Calculated properties

With PET-MAD-S 1.6 (machine-learned potential), we obtain for orthorhombic Cs₂S₃ [Cmc2₁, no. 36] an enthalpy of formation of -1.03 eV atom⁻¹.
Calculations on an ultrathin sheet of monoclinic BiSbSeTe₂ [Pm, no. 6] (1 ML) with DFT (LDA) (remark: doubtful: it includes the strain energy of another functional's geometry) yield an enthalpy of formation of -0.14 eV atom⁻¹.
With r²SCAN+rVV10, we obtain for monoclinic Ta₂NbTe₆ [C2/m, no. 12] (remark: doubtful: it includes the strain energy of another functional's geometry) an enthalpy of formation of -0.46 eV atom⁻¹.
Calculations on hexagonal HfRhSi [P6̄2m, no. 189] with vdW-DF-cx (remark: doubtful: it includes the strain energy of another functional's geometry) yield an enthalpy of formation of -1.06 eV atom⁻¹.
With vdW-DF-cx, we obtain for orthorhombic Fe₃CoNi₄B₄ [Amm2, no. 38] (remark: doubtful: it includes the strain energy of another functional's geometry) an enthalpy of formation of -0.32 eV atom⁻¹.
With PET-OMAD-S (machine-learned potential), we obtain for tetragonal NaScPd₂ [P4/mmm, no. 123] an enthalpy of formation of -0.54 eV atom⁻¹.
Calculations on monoclinic Al₃Ga₃P₂As₃Sb [Cm, no. 8] with PET-MAD-S 1.6 (machine-learned potential) yield an enthalpy of formation of -0.48 eV atom⁻¹.
Calculations on cubic BAs [F4̄3m, no. 216] with DFT-PBE yield an enthalpy of formation of 0.00 eV atom⁻¹.
Calculations on C40 TaSi2 [P6222] with SevenNet-0 (machine-learned potential) yield an enthalpy of formation of -0.48 eV atom⁻¹. In the lab, it shows a formation enthalpy of -28.5 kcal/mol (hexagonal, 298 K).
Calculations on MgCdSn2O6 [R3] with DFT-PBE (remark: doubtful: it includes the strain energy of another functional's geometry) yield an enthalpy of formation of -1.55 eV atom⁻¹.
Calculations on monoclinic Al₃GaTeSe₃ [Cm, no. 8] with PET-OMAD-S+D3(BJ) (machine-learned potential) yield an enthalpy of formation of -0.49 eV atom⁻¹.
With DFT-PBE, we obtain for an ultrathin sheet of trigonal Hf₃S₃Te₂Se [P31m, no. 157] (1 ML) (remark: doubtful: it includes the strain energy of another functional's geometry) an enthalpy of formation of -1.28 eV atom⁻¹.
Calculations on trigonal Ga₂TeSe [P3m1, no. 156] with PET-OMat-S+D3(BJ) (machine-learned potential) yield an enthalpy of formation of -0.41 eV atom⁻¹.
Calculations on monoclinic YNbO₄ [P2/c, no. 13] with MACE-MPA-0+D3(BJ) (machine-learned potential) yield an enthalpy of formation of -3.31 eV atom⁻¹.
With DFT-PBEsol, we obtain for Nb2AlN3 [C2/m] an enthalpy of formation of -1.19 eV atom⁻¹.
Calculations on tetragonal Y₂Sc₂InN₅ [I4/mmm, no. 139] with rSCAN yield an enthalpy of formation of -1.62 eV atom⁻¹.
Calculations on orthorhombic Ag₂CuSn [Pmm2, no. 25] with DFT (LDA) (remark: doubtful: it includes the strain energy of another functional's geometry) yield an enthalpy of formation of 0.04 eV atom⁻¹.
Calculations on an ultrathin sheet of trigonal RhAsI [P3m1, no. 156] (1 ML) with PET-OMat-S (machine-learned potential) (remark: doubtful: it includes the strain energy of another functional's geometry) yield an enthalpy of formation of -0.17 eV atom⁻¹.
Calculations on cubic MnRh [Pm3̄m, no. 221] with DFT-PBEsol yield an enthalpy of formation of -0.06 eV atom⁻¹.
Calculations on rock-salt ScS [Fm-3m] with DFT-PBE (remark: doubtful: it includes the strain energy of another functional's geometry) yield an enthalpy of formation of -1.89 eV atom⁻¹. When it is measured, the formation enthalpy is -413 kJ/mol (NaCl type, 298 K).
Calculations on an ultrathin sheet of TiPt₂TeSSe₄ with DFT (r2SCAN) yield an enthalpy of formation of -0.62 eV atom⁻¹.
Calculations on monoclinic Al₂TaNbO₈ [Cm, no. 8] with SevenNet-l3i5 (machine-learned potential) yield an enthalpy of formation of -2.62 eV atom⁻¹.
With DFT-PBEsol, we obtain for orthorhombic MnAs [Pnma, no. 62] an enthalpy of formation of -0.31 eV atom⁻¹. In experiments on MnAs (P63/mmc), the formation enthalpy is -0.2949 eV/atom (powder).
With DFT (LDA), we obtain for triclinic SrCaMg₂O₈ [P1̄, no. 2] (remark: doubtful: it includes the strain energy of another functional's geometry) an enthalpy of formation of -2.10 eV atom⁻¹.